Relaxed structures from a DFT study of I on Ge's site in Ge (Fd-3m)

They can include metastable forms and reference structures, such as a clean host or a free molecule. Learned potentials proposed many of the starting structures, and made any amorphous part.

A periodic cell (Ge53I, charge -1), relaxed in r2SCAN with forces of up to 0.11 eV/Å left:
54
Lattice="8.5147 -8.5147 0 8.5147 0 8.5147 0 -8.5147 8.5147" pbc="T T T"
I 9.197 -7.834 2.09
Ge 4.953 -3.556 2.127
Ge 7.395 -5.984 2.429
Ge 2.53 -1.121 2.43
Ge 9.238 -10.802 3.638
Ge 6.227 -7.786 3.634
Ge 3.522 -4.986 3.551
Ge 7.812 -9.215 4.914
Ge 10.618 -6.414 4.901
Ge 7.779 -3.463 5.047
Ge 5.051 -0.736 5.048
Ge 4.858 -6.374 5.055
Ge 2.134 -3.656 5.062
Ge 6.383 -10.651 6.309
Ge 9.185 -13.594 6.403
Ge 12.089 -10.685 6.414
Ge 3.439 -7.847 6.394
Ge 9.218 -7.81 6.365
Ge 6.342 -4.937 6.413
Ge 7.812 -12.056 7.727
Ge 4.975 -9.219 7.723
Ge 13.457 -6.41 7.722
Ge 10.618 -3.574 7.72
Ge 10.642 -9.235 7.765
Ge 1.706 -6.815 7.833
Ge 7.792 -6.386 7.763
Ge 4.962 -3.551 7.911
Ge 11.878 -13.669 9.057
Ge 6.289 -13.404 9.118
Ge 3.621 -10.737 9.115
Ge 15.078 -10.462 9.059
Ge 9.208 -10.652 9.191
Ge 6.377 -7.824 9.188
Ge 12.057 -7.8 9.192
Ge 9.226 -4.97 9.192
Ge 10.629 -12.12 10.541
Ge 13.527 -9.215 10.548
Ge 4.913 -6.403 10.542
Ge 7.81 -3.499 10.546
Ge 7.799 -9.23 10.607
Ge 10.632 -6.396 10.609
Ge 14.872 -13.463 11.933
Ge 12.082 -10.673 11.933
Ge 9.215 -7.812 12.041
Ge 12.211 -16.348 12.14
Ge 9.199 -13.336 12.143
Ge 6.39 -10.639 12.059
Ge 13.474 -12.071 13.388
Ge 10.676 -9.278 13.372
Ge 7.753 -6.351 13.374
Ge 12.049 -13.495 14.821
Ge 14.983 -16.306 14.902
Ge 9.235 -10.56 14.904
Ge 8.195 -8.833 16.321

A periodic cell (Ge53I, charge -1), relaxed in r2SCAN with forces of up to 0.21 eV/Å left:
54
Lattice="8.5147 -8.5147 0 8.5147 0 8.5147 0 -8.5147 8.5147" pbc="T T T"
Ge 7.662 -6.235 2.21
Ge 4.913 -3.418 2.151
Ge 2.804 -1.408 2.765
Ge 9.164 -10.64 3.597
Ge 6.324 -7.78 3.582
Ge 3.521 -4.889 3.562
Ge 10.596 -6.341 4.94
Ge 7.778 -3.502 4.942
Ge 7.772 -9.181 4.967
Ge 4.967 -6.294 4.962
Ge 2.106 -3.514 5.026
Ge 4.946 -0.532 5.01
Ge 3.568 -7.794 6.337
Ge 9.192 -13.461 6.407
Ge 6.387 -10.63 6.386
Ge 12.079 -10.577 6.402
Ge 9.202 -7.764 6.393
Ge 6.383 -4.906 6.418
Ge 7.061 -1.453 7.016
Ge 2.223 -6.281 7.724
Ge 7.787 -12.042 7.824
Ge 4.974 -9.198 7.772
Ge 10.625 -9.185 7.803
Ge 7.785 -6.356 7.814
Ge 13.485 -6.316 7.833
Ge 10.653 -3.578 7.755
Ge 4.934 -3.517 7.845
Ge 3.523 -10.624 9.107
Ge 9.21 -10.608 9.233
Ge 6.367 -7.785 9.234
Ge 12.048 -7.76 9.227
Ge 9.23 -4.946 9.232
I 9.22 -16.457 9.267
Ge 12.065 -13.459 9.278
Ge 6.329 -13.393 9.273
Ge 14.922 -10.613 9.28
Ge 10.621 -12.04 10.642
Ge 13.465 -9.195 10.632
Ge 7.773 -9.212 10.651
Ge 4.943 -6.386 10.667
Ge 10.643 -6.354 10.662
Ge 7.802 -3.546 10.661
Ge 11.982 -16.262 12.06
Ge 14.897 -13.472 12.076
Ge 9.199 -13.445 12.067
Ge 12.064 -10.622 12.052
Ge 6.326 -10.544 12.136
Ge 9.207 -7.781 12.063
Ge 13.475 -12.045 13.473
Ge 10.632 -9.217 13.455
Ge 7.786 -6.379 13.494
Ge 12.064 -13.489 14.883
Ge 9.28 -10.658 14.888
Ge 14.915 -16.237 14.992

A periodic cell (Ge127I, charge -1), relaxed in r2SCAN:
128
Lattice="11.353 -11.353 0 11.353 0 11.353 0 -11.353 11.353" pbc="T T T"
Ge 7.804 -6.382 2.137
Ge 4.976 -3.555 2.134
Ge 10.488 -9.034 2.331
Ge 2.318 -0.873 2.334
Ge 12.007 -13.514 3.547
Ge 9.197 -10.7 3.543
Ge 6.383 -7.804 3.55
Ge 3.551 -4.973 3.546
Ge 7.828 -9.222 4.949
Ge 2.135 -3.532 4.949
Ge 10.648 -12.061 4.984
Ge 13.489 -9.222 4.981
Ge 4.96 -6.395 4.981
Ge 10.643 -6.33 5.025
Ge 7.806 -3.552 4.97
Ge 5.028 -0.717 5.021
Ge 12.079 -16.296 6.362
Ge 9.222 -13.485 6.391
Ge 14.911 -13.483 6.385
Ge 6.415 -10.632 6.36
Ge 12.069 -10.638 6.397
Ge 3.543 -7.811 6.409
Ge 9.226 -7.798 6.387
Ge 6.383 -4.971 6.389
Ge 10.653 -14.899 7.796
Ge 7.811 -12.056 7.798
Ge 13.491 -12.067 7.807
Ge 4.975 -9.265 7.797
Ge 10.644 -9.219 7.81
Ge 16.33 -9.223 7.806
Ge 2.094 -6.385 7.802
Ge 7.794 -6.404 7.813
Ge 13.489 -6.379 7.807
Ge 4.955 -3.562 7.815
Ge 10.645 -3.545 7.814
Ge 7.811 -0.712 7.813
Ge 11.99 -19.159 9.197
Ge 9.228 -16.312 9.217
Ge 14.902 -16.348 9.227
Ge 6.394 -13.477 9.22
Ge 12.068 -13.485 9.224
Ge 17.74 -13.49 9.214
Ge 3.549 -10.715 9.195
Ge 9.225 -10.642 9.226
Ge 14.909 -10.644 9.223
Ge 6.36 -7.807 9.226
Ge 12.068 -7.799 9.225
Ge 9.219 -4.971 9.211
Ge 2.813 -8.54 9.952
Ge 10.637 -17.728 10.644
Ge 7.816 -14.892 10.633
Ge 13.495 -14.905 10.639
Ge 4.977 -12.069 10.646
Ge 10.654 -12.059 10.643
Ge 16.33 -12.066 10.642
Ge 19.171 -9.265 10.606
Ge 7.805 -9.215 10.639
Ge 13.491 -9.221 10.642
Ge 10.644 -6.38 10.641
Ge 16.329 -6.381 10.642
Ge 7.829 -3.532 10.636
Ge 13.445 -3.537 10.606
Ge 5.036 -6.322 10.676
Ge 10.778 -0.577 10.78
Ge 9.187 -19.146 12.024
Ge 3.561 -13.521 12.026
Ge 20.617 -13.443 11.961
Ge 14.985 -19.075 12.097
Ge 6.4 -16.312 12.054
Ge 12.068 -16.315 12.064
Ge 17.793 -16.267 12.059
Ge 9.232 -13.477 12.059
Ge 14.906 -13.48 12.061
Ge 6.392 -10.637 12.064
Ge 12.072 -10.638 12.064
Ge 17.747 -10.642 12.06
Ge 9.229 -7.802 12.061
Ge 14.91 -7.802 12.062
Ge 12.067 -4.961 12.059
I 12.692 -21.37 12.423
Ge 19.167 -12.109 13.435
Ge 10.602 -3.542 13.434
Ge 13.491 -17.722 13.497
Ge 10.65 -14.897 13.483
Ge 16.336 -14.896 13.478
Ge 7.812 -12.059 13.48
Ge 13.49 -12.062 13.484
Ge 4.986 -9.217 13.5
Ge 10.649 -9.22 13.484
Ge 16.325 -9.229 13.482
Ge 7.815 -6.374 13.477
Ge 13.482 -6.388 13.479
Ge 17.76 -19.15 14.901
Ge 9.23 -16.315 14.904
Ge 14.911 -16.303 14.9
Ge 20.585 -16.318 14.895
Ge 6.396 -13.481 14.9
Ge 12.066 -13.475 14.903
Ge 17.741 -13.478 14.896
Ge 9.232 -10.643 14.901
Ge 14.904 -10.642 14.906
Ge 12.067 -7.803 14.905
Ge 14.991 -21.993 14.987
Ge 12.072 -19.068 14.988
Ge 16.329 -17.734 16.316
Ge 13.497 -14.891 16.319
Ge 19.164 -14.9 16.313
Ge 10.649 -12.06 16.33
Ge 16.336 -12.059 16.32
Ge 7.82 -9.214 16.319
Ge 13.486 -9.223 16.328
Ge 10.652 -6.374 16.32
Ge 14.911 -19.15 17.743
Ge 20.589 -19.157 17.737
Ge 17.747 -16.315 17.738
Ge 9.224 -13.484 17.741
Ge 14.904 -13.472 17.738
Ge 17.777 -21.986 17.759
Ge 12.077 -16.282 17.761
Ge 12.067 -10.64 17.752
Ge 19.165 -17.74 19.156
Ge 16.325 -14.896 19.156
Ge 13.447 -12.112 19.167
Ge 10.597 -9.262 19.167
Ge 20.614 -22.092 20.609
Ge 17.748 -19.159 20.578
Ge 14.904 -16.31 20.578
Ge 11.968 -13.445 20.609

A periodic cell (Ge53I, charge +1, atomic moments summing to 1.1 μB), relaxed in r2SCAN:
54
Lattice="8.5147 -8.5147 0 8.5147 0 8.5147 0 -8.5147 8.5147" pbc="T T T"
Ge 4.956 -3.53 2.107
Ge 7.513 -6.099 2.337
Ge 2.374 -0.973 2.324
Ge 3.533 -4.954 3.522
Ge 9.173 -10.676 3.554
Ge 6.327 -7.828 3.555
Ge 7.79 -9.214 4.945
Ge 10.615 -6.39 4.902
Ge 4.962 -6.349 4.946
Ge 2.137 -3.526 4.943
Ge 4.991 -0.689 4.947
Ge 7.801 -3.491 4.951
Ge 9.167 -13.438 6.31
Ge 3.567 -7.836 6.314
Ge 6.364 -10.642 6.358
Ge 12.069 -10.608 6.359
Ge 9.214 -7.79 6.355
Ge 6.398 -4.933 6.36
Ge 2.371 -6.117 7.515
Ge 13.448 -6.39 7.749
Ge 10.619 -3.561 7.748
Ge 7.766 -0.731 7.687
Ge 7.791 -12.04 7.778
Ge 4.967 -9.215 7.779
Ge 10.636 -9.204 7.761
Ge 7.8 -6.369 7.761
Ge 5.011 -3.477 7.756
Ge 6.306 -13.433 9.153
Ge 12.132 -13.382 9.203
Ge 3.569 -10.696 9.151
Ge 9.214 -10.617 9.187
Ge 14.923 -10.596 9.21
Ge 6.389 -7.791 9.187
Ge 12.046 -7.79 9.198
Ge 9.216 -4.96 9.197
I 9.497 -15.999 9.504
Ge 10.628 -12.035 10.591
Ge 7.796 -9.21 10.603
Ge 13.459 -9.215 10.597
Ge 4.965 -6.376 10.587
Ge 10.634 -6.371 10.608
Ge 7.789 -3.547 10.596
Ge 14.883 -13.47 12.031
Ge 6.384 -10.618 12.037
Ge 12.051 -10.635 12.033
Ge 9.215 -7.791 12.024
Ge 12.11 -16.294 12.065
Ge 9.228 -13.402 12.075
Ge 13.462 -12.058 13.442
Ge 10.621 -9.22 13.425
Ge 7.783 -6.386 13.424
Ge 12.036 -13.488 14.847
Ge 14.894 -16.299 14.87
Ge 9.226 -10.628 14.871

A periodic cell (Ge53I, charge -1, atomic moments summing to 1.1 μB), relaxed in r2SCAN with forces of up to 0.21 eV/Å left:
54
Lattice="8.5147 -8.5147 0 8.5147 0 8.5147 0 -8.5147 8.5147" pbc="T T T"
Ge 4.921 -3.577 2.147
Ge 7.561 -6.129 2.228
Ge 2.336 -0.917 2.19
Ge 9.203 -10.636 3.495
Ge 6.365 -7.806 3.506
Ge 3.509 -4.98 3.592
Ge 7.793 -9.217 4.882
Ge 10.59 -6.415 4.879
Ge 2.069 -3.521 4.946
Ge 4.964 -6.42 4.953
Ge 7.776 -3.505 4.993
Ge 4.973 -0.711 4.981
Ge 6.366 -10.639 6.327
Ge 9.155 -13.445 6.385
Ge 12.044 -10.647 6.38
Ge 3.554 -7.849 6.391
Ge 9.194 -7.814 6.35
Ge 6.357 -4.96 6.384
Ge 2.88 -5.606 6.997
Ge 13.439 -6.401 7.748
Ge 10.613 -3.574 7.747
Ge 7.75 -12.03 7.774
Ge 4.971 -9.26 7.775
Ge 10.62 -9.216 7.771
Ge 7.789 -6.388 7.769
Ge 4.971 -3.517 7.811
Ge 7.815 -0.681 7.791
Ge 12.06 -13.452 9.248
Ge 6.271 -13.419 9.162
Ge 3.59 -10.742 9.166
Ge 9.19 -10.629 9.207
Ge 14.913 -10.608 9.202
Ge 6.372 -7.816 9.204
Ge 12.037 -7.8 9.211
Ge 9.206 -4.971 9.208
I 9.591 -15.878 9.472
Ge 10.615 -12.041 10.622
Ge 7.787 -9.215 10.64
Ge 13.47 -9.225 10.605
Ge 4.955 -6.39 10.619
Ge 10.63 -6.376 10.628
Ge 7.78 -3.54 10.604
Ge 14.883 -13.487 12.034
Ge 12.037 -10.635 12.039
Ge 12.095 -16.347 12.069
Ge 9.177 -13.407 12.086
Ge 6.361 -10.641 12.058
Ge 9.213 -7.794 12.065
Ge 13.449 -12.073 13.436
Ge 10.643 -9.218 13.466
Ge 7.787 -6.363 13.465
Ge 12.014 -13.515 14.833
Ge 14.908 -16.323 14.894
Ge 9.205 -10.614 14.902

A periodic cell (Ge53I, charge +1), relaxed in r2SCAN:
54
Lattice="8.5147 -8.5147 0 8.5147 0 8.5147 0 -8.5147 8.5147" pbc="T T T"
Ge 4.996 -3.545 2.11
Ge 7.588 -6.106 2.308
Ge 2.414 -0.943 2.286
Ge 9.249 -10.666 3.544
Ge 6.386 -7.806 3.548
Ge 3.573 -4.967 3.524
Ge 7.841 -9.214 4.933
Ge 4.989 -6.375 4.942
Ge 10.664 -6.394 4.946
Ge 2.161 -3.547 4.936
Ge 7.827 -3.546 4.935
Ge 4.993 -0.714 4.935
Ge 9.212 -13.452 6.332
Ge 3.603 -7.844 6.334
Ge 6.422 -10.633 6.363
Ge 12.087 -10.638 6.366
Ge 9.251 -7.806 6.372
Ge 6.416 -4.963 6.365
Ge 7.627 -0.922 7.517
Ge 2.314 -6.225 7.596
Ge 7.831 -12.043 7.782
Ge 5.009 -9.225 7.783
Ge 10.67 -9.223 7.774
Ge 7.831 -6.384 7.769
Ge 13.502 -6.386 7.791
Ge 4.984 -3.554 7.769
Ge 10.677 -3.56 7.789
I 9.187 -16.352 9.199
Ge 6.377 -13.432 9.19
Ge 3.624 -10.68 9.191
Ge 14.905 -10.663 9.237
Ge 9.256 -10.633 9.204
Ge 6.425 -7.802 9.2
Ge 12.084 -7.807 9.204
Ge 9.252 -4.977 9.2
Ge 12.105 -13.466 9.255
Ge 10.662 -12.043 10.623
Ge 7.826 -9.228 10.607
Ge 13.498 -9.211 10.619
Ge 5.011 -6.399 10.621
Ge 10.675 -6.381 10.609
Ge 7.846 -3.559 10.612
Ge 14.926 -13.473 12.047
Ge 6.418 -10.638 12.04
Ge 9.255 -7.807 12.017
Ge 12.118 -16.308 12.066
Ge 9.273 -13.448 12.071
Ge 12.104 -10.649 12.053
Ge 10.67 -9.222 13.422
Ge 7.838 -6.391 13.42
Ge 13.512 -12.064 13.469
Ge 14.894 -16.284 14.835
Ge 9.296 -10.684 14.834
Ge 12.092 -13.486 14.886

A periodic cell (Ge53I, charge +3), relaxed in HSE06:
54
Lattice="8.5147 -8.5147 0 8.5147 0 8.5147 0 -8.5147 8.5147" pbc="T T T"
Ge 4.971 -3.546 2.126
Ge 7.598 -6.193 2.354
Ge 2.329 -0.909 2.354
Ge 3.543 -4.971 3.52
Ge 9.144 -10.674 3.582
Ge 6.352 -7.891 3.584
Ge 4.984 -6.356 4.93
Ge 7.782 -3.556 4.933
Ge 2.158 -3.531 4.931
Ge 4.959 -0.732 4.935
Ge 7.802 -9.23 5.018
Ge 10.644 -6.384 5.011
Ge 9.188 -13.428 6.333
Ge 3.604 -7.843 6.334
Ge 6.375 -10.656 6.416
Ge 12.053 -10.628 6.38
Ge 9.225 -7.804 6.405
Ge 6.402 -4.976 6.38
Ge 2.389 -6.13 7.578
Ge 7.548 -0.962 7.587
Ge 7.827 -12.04 7.817
Ge 4.996 -9.202 7.817
Ge 10.642 -9.223 7.79
Ge 7.809 -6.384 7.79
Ge 13.453 -6.405 7.817
Ge 10.624 -3.568 7.818
Ge 4.972 -3.542 7.751
I 9.236 -16.306 9.094
Ge 6.357 -13.454 9.177
Ge 3.581 -10.669 9.179
Ge 9.231 -10.618 9.224
Ge 6.415 -7.796 9.225
Ge 12.035 -7.811 9.226
Ge 9.219 -4.989 9.225
Ge 12.123 -13.423 9.309
Ge 14.846 -10.696 9.317
Ge 10.641 -12.014 10.637
Ge 7.812 -9.219 10.627
Ge 13.422 -9.227 10.642
Ge 5.021 -6.386 10.638
Ge 10.64 -6.386 10.628
Ge 7.804 -3.602 10.641
Ge 6.396 -10.634 12.036
Ge 9.226 -7.803 12.037
Ge 12.098 -16.242 12.098
Ge 9.298 -13.45 12.096
Ge 14.894 -13.477 12.109
Ge 12.062 -10.653 12.109
Ge 13.478 -12.064 13.508
Ge 10.624 -9.203 13.455
Ge 7.825 -6.405 13.455
Ge 14.851 -16.278 14.854
Ge 12.067 -13.473 14.93
Ge 9.263 -10.691 14.852

A periodic cell (Ge53I, charge +2, net moment 1 μB), relaxed in HSE06:
54
Lattice="8.5147 -8.5147 0 8.5147 0 8.5147 0 -8.5147 8.5147" pbc="T T T"
Ge 4.97 -3.544 2.131
Ge 7.568 -6.142 2.332
Ge 2.373 -0.945 2.332
Ge 3.547 -4.968 3.536
Ge 9.184 -10.671 3.576
Ge 6.357 -7.846 3.576
Ge 4.973 -6.369 4.949
Ge 2.146 -3.542 4.949
Ge 7.792 -3.548 4.949
Ge 4.965 -0.722 4.95
Ge 7.81 -9.22 4.985
Ge 10.637 -6.391 4.985
Ge 9.184 -13.439 6.346
Ge 3.59 -7.844 6.347
Ge 6.385 -10.645 6.395
Ge 12.058 -10.635 6.384
Ge 9.224 -7.805 6.4
Ge 6.394 -4.97 6.384
Ge 2.334 -6.181 7.602
Ge 7.59 -0.924 7.585
Ge 7.815 -12.038 7.81
Ge 4.994 -9.213 7.81
Ge 10.645 -9.224 7.792
Ge 7.807 -6.383 7.791
Ge 13.457 -6.396 7.812
Ge 10.634 -3.569 7.812
Ge 4.967 -3.547 7.775
I 9.219 -16.325 9.157
Ge 6.345 -13.438 9.186
Ge 3.593 -10.682 9.185
Ge 9.228 -10.622 9.223
Ge 6.409 -7.799 9.224
Ge 12.042 -7.808 9.226
Ge 9.222 -4.985 9.225
Ge 12.099 -13.445 9.297
Ge 14.865 -10.678 9.294
Ge 10.633 -12.027 10.641
Ge 7.806 -9.224 10.631
Ge 13.445 -9.215 10.641
Ge 5.005 -6.395 10.641
Ge 10.647 -6.381 10.632
Ge 7.815 -3.582 10.64
Ge 9.226 -7.803 12.037
Ge 12.095 -16.278 12.092
Ge 14.897 -13.475 12.089
Ge 9.265 -13.45 12.093
Ge 6.393 -10.635 12.051
Ge 12.067 -10.649 12.089
Ge 10.631 -9.209 13.45
Ge 13.481 -12.063 13.495
Ge 7.819 -6.398 13.45
Ge 14.86 -16.279 14.861
Ge 12.063 -13.48 14.911
Ge 9.265 -10.683 14.859

A periodic cell (Ge53I, charge +1), relaxed in HSE06:
54
Lattice="8.5147 -8.5147 0 8.5147 0 8.5147 0 -8.5147 8.5147" pbc="T T T"
Ge 4.971 -3.518 2.107
Ge 7.543 -6.083 2.291
Ge 2.401 -0.946 2.287
Ge 9.219 -10.647 3.547
Ge 6.359 -7.787 3.547
Ge 3.55 -4.939 3.521
Ge 7.814 -9.193 4.933
Ge 10.627 -6.376 4.932
Ge 4.966 -6.349 4.939
Ge 2.141 -3.524 4.939
Ge 7.798 -3.508 4.942
Ge 4.978 -0.69 4.94
Ge 9.182 -13.425 6.329
Ge 3.578 -7.819 6.332
Ge 6.387 -10.617 6.352
Ge 12.065 -10.613 6.364
Ge 9.22 -7.784 6.369
Ge 6.391 -4.938 6.365
Ge 2.284 -6.201 7.596
Ge 7.653 -0.838 7.584
Ge 7.799 -12.019 7.777
Ge 4.985 -9.204 7.777
Ge 10.642 -9.201 7.768
Ge 7.804 -6.36 7.768
Ge 13.458 -6.364 7.779
Ge 4.973 -3.516 7.772
Ge 10.642 -3.546 7.777
Ge 6.33 -13.407 9.17
Ge 12.085 -13.434 9.248
Ge 3.598 -10.673 9.169
Ge 9.22 -10.607 9.195
Ge 14.891 -10.628 9.246
Ge 6.397 -7.782 9.194
Ge 12.046 -7.781 9.199
Ge 9.224 -4.956 9.198
I 9.228 -16.286 9.281
Ge 10.625 -12.019 10.613
Ge 7.799 -9.203 10.607
Ge 13.463 -9.183 10.615
Ge 4.987 -6.378 10.614
Ge 10.651 -6.353 10.61
Ge 7.821 -3.541 10.614
Ge 14.895 -13.452 12.045
Ge 6.389 -10.613 12.037
Ge 12.065 -10.624 12.045
Ge 9.225 -7.78 12.012
Ge 12.097 -16.289 12.065
Ge 9.229 -13.419 12.068
Ge 10.638 -9.192 13.42
Ge 7.811 -6.368 13.419
Ge 13.477 -12.041 13.457
Ge 14.876 -16.255 14.849
Ge 9.266 -10.642 14.85
Ge 12.053 -13.467 14.867

A periodic cell (Ge53I, net moment 1 μB), relaxed in HSE06 with forces of up to 0.11 eV/Å left:
54
Lattice="8.5147 -8.5147 0 8.5147 0 8.5147 0 -8.5147 8.5147" pbc="T T T"
I 8.739 -8.311 1.27
Ge 4.99 -3.524 2.121
Ge 7.556 -6.087 2.332
Ge 2.432 -0.975 2.345
Ge 3.564 -4.949 3.549
Ge 9.238 -10.712 3.594
Ge 6.324 -7.786 3.584
Ge 7.836 -9.191 4.918
Ge 10.659 -6.366 4.943
Ge 4.923 -6.389 4.986
Ge 2.124 -3.598 4.994
Ge 7.813 -3.524 4.969
Ge 4.988 -0.698 4.972
Ge 12.066 -10.65 6.37
Ge 6.42 -10.608 6.353
Ge 9.242 -7.785 6.371
Ge 3.507 -7.732 6.445
Ge 6.377 -4.961 6.368
Ge 9.293 -13.523 6.45
Ge 7.595 -0.925 7.573
Ge 7.859 -12.025 7.745
Ge 5.002 -9.167 7.743
Ge 10.659 -9.213 7.773
Ge 7.813 -6.368 7.772
Ge 13.491 -6.36 7.795
Ge 4.906 -3.607 7.783
Ge 10.665 -3.538 7.795
Ge 1.944 -6.568 7.923
Ge 11.979 -13.562 9.152
Ge 6.382 -13.384 9.162
Ge 14.815 -10.728 9.201
Ge 3.645 -10.648 9.159
Ge 9.241 -10.619 9.216
Ge 6.407 -7.786 9.216
Ge 12.065 -7.786 9.206
Ge 9.241 -4.964 9.207
Ge 10.683 -12.049 10.586
Ge 7.826 -9.2 10.629
Ge 13.483 -9.21 10.605
Ge 10.665 -6.364 10.629
Ge 4.976 -6.345 10.587
Ge 7.816 -3.548 10.608
Ge 14.918 -13.477 12.048
Ge 12.07 -10.625 12.046
Ge 12.132 -16.274 12.07
Ge 9.268 -13.407 12.069
Ge 6.41 -10.616 12.061
Ge 9.245 -7.782 12.057
Ge 13.508 -12.036 13.448
Ge 10.698 -9.17 13.462
Ge 7.858 -6.334 13.466
Ge 14.912 -16.253 14.858
Ge 12.088 -13.454 14.88
Ge 9.293 -10.634 14.851

A periodic cell (Ge53I, charge -2, net moment 1 μB), relaxed in HSE06:
54
Lattice="8.5147 -8.5147 0 8.5147 0 8.5147 0 -8.5147 8.5147" pbc="T T T"
I 9.15 -7.719 2.148
Ge 4.976 -3.578 2.082
Ge 2.458 -1.054 2.353
Ge 7.262 -5.854 2.573
Ge 3.545 -4.985 3.541
Ge 9.242 -10.782 3.603
Ge 6.221 -7.809 3.637
Ge 7.816 -9.223 4.892
Ge 10.63 -6.418 4.892
Ge 2.128 -3.643 5.025
Ge 5.051 -0.732 5.027
Ge 4.853 -6.402 5.057
Ge 7.803 -3.452 5.062
Ge 6.395 -10.653 6.31
Ge 9.245 -13.613 6.395
Ge 12.094 -10.693 6.394
Ge 3.419 -7.814 6.418
Ge 9.218 -7.814 6.357
Ge 6.341 -4.943 6.399
Ge 7.839 -12.075 7.699
Ge 4.964 -9.221 7.71
Ge 13.48 -6.433 7.702
Ge 10.62 -3.561 7.713
Ge 10.648 -9.244 7.756
Ge 7.79 -6.389 7.761
Ge 1.721 -6.8 7.899
Ge 4.959 -3.561 7.902
Ge 8.203 -0.314 7.909
Ge 11.886 -13.667 9.024
Ge 15.069 -10.481 9.022
Ge 6.336 -13.443 9.088
Ge 3.607 -10.721 9.118
Ge 9.214 -10.664 9.185
Ge 6.371 -7.829 9.184
Ge 12.066 -7.808 9.186
Ge 9.227 -4.969 9.187
Ge 10.643 -12.134 10.536
Ge 13.534 -9.238 10.539
Ge 4.903 -6.398 10.539
Ge 7.797 -3.499 10.54
Ge 7.796 -9.243 10.604
Ge 10.639 -6.396 10.605
Ge 14.882 -13.481 11.937
Ge 12.073 -10.671 11.947
Ge 9.219 -7.822 12.038
Ge 12.193 -16.361 12.121
Ge 6.388 -10.665 12.054
Ge 9.217 -13.331 12.161
Ge 13.48 -12.08 13.391
Ge 10.668 -9.277 13.402
Ge 7.764 -6.367 13.394
Ge 12.053 -13.506 14.83
Ge 15.015 -16.362 14.915
Ge 9.2 -10.532 14.946

A periodic cell (Ge53I, charge -3), relaxed in HSE06:
54
Lattice="8.5147 -8.5147 0 8.5147 0 8.5147 0 -8.5147 8.5147" pbc="T T T"
Ge 5.071 -3.676 2.115
Ge 2.315 -0.909 2.15
I 9.014 -7.569 2.156
Ge 7.014 -5.6 2.789
Ge 9.274 -10.723 3.553
Ge 6.247 -7.798 3.634
Ge 3.558 -5 3.565
Ge 7.821 -9.229 4.88
Ge 10.642 -6.423 4.884
Ge 2.123 -3.611 4.985
Ge 5.024 -0.727 4.987
Ge 4.838 -6.445 5.086
Ge 7.842 -3.444 5.089
Ge 6.406 -10.651 6.301
Ge 9.274 -13.61 6.373
Ge 12.097 -10.695 6.387
Ge 9.225 -7.821 6.353
Ge 6.348 -4.955 6.391
Ge 3.42 -7.842 6.454
Ge 7.839 -12.089 7.67
Ge 4.956 -9.268 7.734
Ge 13.497 -6.436 7.668
Ge 10.66 -3.555 7.732
Ge 10.653 -9.25 7.762
Ge 7.795 -6.397 7.765
Ge 1.725 -6.799 7.918
Ge 4.967 -3.571 7.892
Ge 8.202 -0.314 7.935
Ge 11.896 -13.667 9.027
Ge 6.43 -13.538 9.047
Ge 15.068 -10.492 9.025
Ge 3.64 -10.762 9.195
Ge 9.212 -10.683 9.178
Ge 6.369 -7.843 9.181
Ge 12.085 -7.804 9.176
Ge 9.24 -4.971 9.182
Ge 10.64 -12.148 10.547
Ge 13.549 -9.232 10.546
Ge 4.901 -6.413 10.546
Ge 7.813 -3.499 10.544
Ge 7.792 -9.261 10.605
Ge 10.656 -6.395 10.606
Ge 14.891 -13.489 11.927
Ge 12.075 -10.67 11.944
Ge 9.229 -7.833 12.027
Ge 12.135 -16.393 12.074
Ge 6.401 -10.684 12.077
Ge 9.213 -13.362 12.162
Ge 13.487 -12.085 13.385
Ge 10.67 -9.283 13.413
Ge 7.777 -6.377 13.389
Ge 12.055 -13.514 14.822
Ge 15.016 -16.39 14.891
Ge 9.221 -10.532 14.984

A periodic cell (Ge53I, charge +1, net moment 2 μB), relaxed in HSE06:
54
Lattice="8.5147 -8.5147 0 8.5147 0 8.5147 0 -8.5147 8.5147" pbc="T T T"
Ge 4.958 -3.529 2.101
Ge 7.52 -6.104 2.325
Ge 2.372 -0.966 2.313
Ge 3.536 -4.953 3.521
Ge 9.173 -10.675 3.553
Ge 6.33 -7.831 3.555
Ge 7.796 -9.211 4.949
Ge 4.961 -6.351 4.946
Ge 10.614 -6.391 4.909
Ge 2.137 -3.528 4.944
Ge 7.808 -3.495 4.948
Ge 4.99 -0.681 4.945
Ge 9.164 -13.439 6.314
Ge 3.564 -7.839 6.319
Ge 6.363 -10.642 6.353
Ge 12.072 -10.609 6.358
Ge 9.215 -7.789 6.362
Ge 6.395 -4.931 6.36
Ge 2.35 -6.136 7.539
Ge 10.615 -3.561 7.75
Ge 7.763 -0.733 7.686
Ge 7.795 -12.029 7.779
Ge 4.976 -9.211 7.779
Ge 10.638 -9.207 7.759
Ge 7.798 -6.366 7.759
Ge 13.447 -6.393 7.751
Ge 5.007 -3.48 7.762
Ge 6.31 -13.432 9.145
Ge 3.57 -10.692 9.144
Ge 12.13 -13.39 9.209
Ge 9.215 -10.61 9.191
Ge 14.924 -10.595 9.211
Ge 6.394 -7.788 9.189
Ge 12.039 -7.789 9.197
Ge 9.216 -4.965 9.197
I 9.488 -16.008 9.506
Ge 10.629 -12.032 10.589
Ge 7.792 -9.211 10.606
Ge 13.457 -9.211 10.592
Ge 4.972 -6.378 10.589
Ge 10.636 -6.369 10.609
Ge 7.792 -3.55 10.592
Ge 14.885 -13.467 12.032
Ge 6.383 -10.62 12.041
Ge 12.054 -10.633 12.033
Ge 9.215 -7.79 12.019
Ge 12.104 -16.289 12.064
Ge 9.234 -13.409 12.071
Ge 13.461 -12.059 13.441
Ge 10.618 -9.217 13.421
Ge 7.785 -6.388 13.421
Ge 14.897 -16.298 14.871
Ge 12.037 -13.486 14.852
Ge 9.226 -10.624 14.871
